SCAN+rVV10 predicts that CaLaAuGa (#216) has a formation energy of -0.80 eV/atom.
vdW-DF-C09 predicts that In8Ge3 (#12) ((001)-plane biaxial strain: +3.6%, cell clamped out of plane) has a calculated electronic band gap of 0.00 eV.
PBEsol gives Pb3GeO5 (#215) a cell volume per atom of 16.8 A^3/atom. As measured, Pb3GeO5 (P21) has a volume of 16.69 Å³/atom (diffraction).
HSE06 predicts that AgZn5 (#65) (under uniaxial strain of -2.25% in the [010] direction, other dimensions fixed) has an electronic density of states near the Fermi level (within about 0.2 eV) of 0.272 states/eV per atom, an E(ε) − E(0) of 2.701 meV per atom and a uniaxial stress (tension positive) of -2.780 GPa.